DFT results

Nb-Mo-Ir-Pt compound NbMo₅IrPt (Pmm2, orthorhombic); DFT (PBE); volume: 15.9 Å³/atom
manganese nickel silicide (Mn₃Ni₂Si) (Fd3̄m, cubic), (001) plane strained biaxially by +1.5%; DFT (PBEsol); volume: 12.3 Å³/atom
molybdenum (I4/mmm, tetragonal); DFT (PBE); volume: 16.1 Å³/atom [measured: Mo (Im-3m): volume 15.58 Å³/atom (diffraction)]
Ag₂CdSiSe₄ (Aem2, orthorhombic); DFT (PBEsol); volume: 25.0 Å³/atom
Mg₂GeTiO₆ (Cc, monoclinic); r2SCAN meta-GGA; volume: 12.0 Å³/atom
zinc cadmium oxide (ZnCd₃O₄) (P4̄3m, cubic), (111) plane strained biaxially by +0.5%; DFT-LDA; volume: 14.6 Å³/atom
yttrium tantalate (P4̄m2, tetragonal), at p = 4.5 GPa; DFT (PBE); volume: 11.3 Å³/atom [measured: YTaO4 (P2/c) at ambient pressure: volume 12.25 Å³/atom (diffraction)]
ZrNb3Mo2C3 (P3m1); PET-OMat-S (machine-learned potential); volume: 14.1 Å³/atom
platinum (Fm3̄m, cubic); DFT (PBEsol); volume: 15.1 Å³/atom [measured: volume 15.09 Å³/atom (diffraction)]
VN (P63/mmc), -2% biaxial strain in the (0001) plane; PET-OMat-S (machine-learned potential); volume: 8.5 Å³/atom [measured: unstrained VN (Fm-3m): volume 8.77 Å³/atom (diffraction)]
SiGe (Imm2, orthorhombic), (001) plane strained biaxially by -0.5%; Tersoff (force field); volume: 22.5 Å³/atom
GeSi2O6 (C222), -1% biaxial strain in the (001) plane; DFT (PBE); volume: 14.7 Å³/atom